Calculated properties

sodium tantalate [Cmcm, #63], neutral O vacancy (VO) (site 3 of 3), 40-atom host supercell by DFT-HSE06 (remark: doubtful: the cells may differ in a second way, such as a distortion that only some of them made, so their differences needn't come from the stated change) => calculated widest gap near the Fermi level 2.998 eV; vs observed: undoped NaTaO3 (phase not stated): band gap 4.0 eV (powder, NiO-loaded photocatalyst)
cryolite-type sodium hexafluorovanadate(III), Hg substituting for Na (Hg<sub>Na</sub>) (7-fold site), 16.7% Hg-doped by DFT-r2SCAN => calculated widest gap near the Fermi level 2.719 eV, calculated gap between filled and empty levels 0.000 eV
PbCdS<sub>2</sub> [P1, #1], neutral Pb vacancy (VPb) (site 3 of 3), 24-atom host supercell by DFT (LDA) => calculated widest gap near the Fermi level 0.797 eV, calculated gap between filled and empty levels 0.000 eV
Al3As2Sb [P63mc] by DFT-HSE06 => calculated widest gap near the Fermi level 1.418 eV, calculated gap between filled and empty levels 1.418 eV
KCrC<sub>4</sub>H<sub>4</sub>O<sub>10</sub> [C2/m, #12], neutral O vacancy (VO) (site 1 of 3), 40-atom host supercell by DFT-HSE06 => calculated widest gap near the Fermi level 4.036 eV, calculated gap between filled and empty levels 4.036 eV, net spin moment of the cell 6 μB, largest spin moment on one atom 2.583 μB
YSc<sub>5</sub>InN<sub>7</sub> [R3m, #160] by DFT-HSE06 => calculated widest gap near the Fermi level 1.290 eV, calculated gap between filled and empty levels 1.290 eV
LaInOSe2 [Aem2], Y substituting for La, 1 in 8 by MS0 => calculated widest gap near the Fermi level 1.419 eV, calculated gap between filled and empty levels 1.419 eV
In<sub>8</sub>PAs<sub>7</sub> [Cm, #8], Sn substituting for In (SnIn) (site 5 of 8), substituted fraction x = 1/16 by DFT-HSE06 => calculated widest gap near the Fermi level 0.257 eV, calculated gap between filled and empty levels 0.000 eV
cubic pyrochlore calcium pyroniobate, Te substituting for Ca (TeCa), substituted fraction x = 1/8 by r2SCAN0 (remark: doubtful) => calculated widest gap near the Fermi level 2.192 eV; vs observed: undoped Ca2Nb2O7 (phase not stated): band gap 4.3 eV (powder)
Hg<sub>2</sub>Zn<sub>4</sub>STe<sub>5</sub> [Cm, #8] by TPSSh => calculated widest gap near the Fermi level 0.913 eV, calculated gap between filled and empty levels 0.913 eV
Mg<sub>3</sub>ZnO<sub>4</sub> [C2/c, #15] by DSH => calculated widest gap near the Fermi level 6.931 eV, calculated gap between filled and empty levels 6.931 eV
CsSn2Br5 [Fmmm], neutral Br interstitial, 32-atom cell by DFT-PBEsol => calculated widest gap near the Fermi level 1.965 eV, calculated gap between filled and empty levels 0.000 eV; vs observed: undoped CsSn2Br5 (I4/mcm): optical gap 3.3 eV (powder, diffuse reflectance)
Mg2Cd3S4Se [Imm2] by vdW-DF-cx => calculated widest gap near the Fermi level 1.732 eV, calculated gap between filled and empty levels 1.732 eV
Zr<sub>3</sub>SSe<sub>5</sub> [P3m1, #156] by r2SCAN+D3(BJ) => calculated widest gap near the Fermi level 0.657 eV, calculated gap between filled and empty levels 0.657 eV
sodium hexafluoroaluminate [P2<sub>1</sub>/c, #14], Si substituting for Al (SiAl), substituted fraction x = 1/4 by r2SCAN+D3(BJ) => calculated widest gap near the Fermi level 7.589 eV, calculated gap between filled and empty levels 0.000 eV
AgRhGeS<sub>4</sub> [Imma, #74], Sb substituting for S (SbS) (next to 1 Ag, 1 Ge and 2 Rh), substituted fraction x = 1/16 by r2SCAN+D3(BJ)-ATM => calculated widest gap near the Fermi level 0.284 eV, calculated gap between filled and empty levels 0.000 eV
Ti3SiO8 [P2/m], Bi substituting for Si, 1 in 4 by r2SCAN+D3(BJ)-ATM => calculated widest gap near the Fermi level 0.919 eV, calculated gap between filled and empty levels 0.236 eV
Cd<sub>3</sub>HgTe<sub>4</sub> [Pmm2, #25] by DFT-HSE06 => calculated widest gap near the Fermi level 1.058 eV, calculated gap between filled and empty levels 1.058 eV; vs observed: Cd0.75Hg0.25Te (alloy, F-43m): optical gap 1.15 eV (film, electrodeposited as x = 0.72, annealed at 300 C with Hg loss, optical absorption)
Bi2SiO5 [Cmc21], Ge substituting for Si, 1 in 4 by evGW0@r2SCAN => calculated widest gap near the Fermi level 4.135 eV, calculated gap between filled and empty levels 4.135 eV
BaPdI<sub>4</sub>O<sub>12</sub> [P1, #1] by DFT-HSE06 => calculated widest gap near the Fermi level 3.941 eV, calculated gap between filled and empty levels 3.941 eV; vs observed: band gap 1.97 eV (UV-vis diffuse reflectance)
Cs<sub>2</sub>VBr<sub>6</sub> [Fm-3m, #225] by N12-SX (remark: doubtful) => calculated widest gap near the Fermi level 1.718 eV, calculated gap between filled and empty levels 1.718 eV
W<sub>6</sub>PCl<sub>17</sub> [Imm2, #44], neutral interstitial F atom (F<sub>i</sub>), 24-atom host supercell by DFT-HSE06 (remark: doubtful: the cells may be in different spin or electronic states, so their differences needn't come from the stated change) => calculated widest gap near the Fermi level 0.968 eV, calculated gap between filled and empty levels 0.968 eV
SiGe<sub>3</sub>N<sub>4</sub>O<sub>2</sub> [P1, #1], neutral O vacancy (VO) (next to 2 Ge), 30-atom host supercell by DFT-HSE06 => calculated widest gap near the Fermi level 4.421 eV, calculated gap between filled and empty levels 4.421 eV
Hf<sub>4</sub>TiSSe<sub>9</sub>, neutral Hf vacancy (VHf) (site 1 of 4) in a sheet, 30-atom host supercell by PBEsol+SOC (remark: doubtful: the moment doesn't fit the electron count, so bands are partly filled on this k-mesh) => calculated widest gap near the Fermi level 0.373 eV, calculated gap between filled and empty levels 0.000 eV